Computed values

At the r2SCAN+rVV10 level, NbTaSTe3 [P3m1, trigonal] shows a calculated band gap of 0.00 eV.

According to vdW-DF-cx, SnSSe [P-3m1, trigonal] has a calculated band gap of 0.00 eV. In experiments on SnSSe (alloy, P-3m1), the band gap is 1.59 eV (nanostructure, diffuse reflectance).

At the GGA-PBEsol level, Li2GeWO6 [P4/m, tetragonal] shows a calculated band gap of 1.69 eV.

At the HSE level, SrZnVO4 (strontium zinc vanadium oxide) [I4mm, tetragonal] shows a calculated band gap of 0.00 eV.